Computed values

Compound	Space group	Theory	Result	experiment
palladium arsenide PdAs2	C2/c, #15	DFT (r2SCAN)	volume per atom 19.9 Å^3/atom	PdAs2 (Pa-3): volume 17.81 Å³/atom (diffraction)
Ag2O(SeO4)	Pnnm, #58	DFT (r2SCAN)	formation energy relative to the convex hull 95 meV per atom; atomization energy per atom 3.19 eV atom⁻¹; volumetric mass density 4.58 g/cm³	-